ordered Ge0.5Si0.5C in P-4m2, +2.4% equibiaxial strain in (001) by TM => energy relative to the unstrained cell 11.95 meV/atom, mean in-plane stress, positive in tension 8.233 GPa
Zr3Mo in Cmmm, on the lattice of Ta3Mo by DFT-PBEsol => electron-phonon coupling constant λ 1.003, electrons' mean free path at 300 K 2.359 nm
baddeleyite-type NbNO in P21/c by MS1 => volume 11 Å³ per atom [experimental value: volume = 10.65 Å³/atom (diffraction)]
NbCr2C2N in Amm2 by DFT-PBEsol (remark: without LO-TO splitting) => highest zone-center phonon frequency 659 cm⁻¹